Computed values

monoclinic Ni₃O₄ (C2/m)
functional: r²SCAN+U
net moment: 0.00 μB/atom

rhombohedral CrB₂ (R3̄m)
functional: r²SCAN
volume: 7.8 Å³/atom
experiment: CrB2 (P6/mmm): volume = 7.82 Å³/atom (diffraction)